Compound	Symmetry	Case	Functional	Volume [Å³ per atom]	experimental value
Sn2PtS3Se3	P3m1, trigonal	at 3 gigapascals	HSE06+D3	21.2	-
InS (indium monosulfide)	I4/mmm, tetragonal	at 1.5 gigapascals	MACE-MPA-0 (machine-learned potential)	22.6	InS (Pnnm) at ambient pressure: volume 23.29 Å³/atom (diffraction)
KAsHf2O6	Amm2, orthorhombic	-	DFT (r2SCAN)	13.7	-
anatase titanium dioxide	-	uniaxial [100] strain of -0.5%	DFT (PBEsol)	11.4	unstrained TiO2 (I41/amd): volume 11.35 Å³/atom (298 K, diffraction)
IrNi5	P-62m	at 8 GPa	SevenNet-l3i5 (machine-learned potential)	11.2	-
La2CoAg	P21/m	-	DFT (r2SCAN)	25.4	-
lead hafnium sulfide PbHfS3	Pnma, orthorhombic	-	hybrid DFT (HSE06)	22.8	volume 23.40 Å³/atom (diffraction)
K2PtF6 (potassium hexafluoroplatinate(IV))	P-3m1, trigonal	-	DFT (PBEsol)	14.8	volume 14.81 Å³/atom (diffraction)
Sc2Zr3Co2	C2/m	-	DFT (r2SCAN)	19.6	-
VCu3	P4/mmm	-	MACE-MPA-0 (machine-learned potential)	12.3	-
Ti-Co-Al compound Ti3Co5Al4	Pmm2, orthorhombic	biaxially strained by +3% in the (010) plane	PET-OMat-S (machine-learned potential)	13.5	-
C2H4O2SSe	Pc, monoclinic	-	HSE06+D3(BJ)	11.5	volume 11.87 Å³/atom (173 K, diffraction)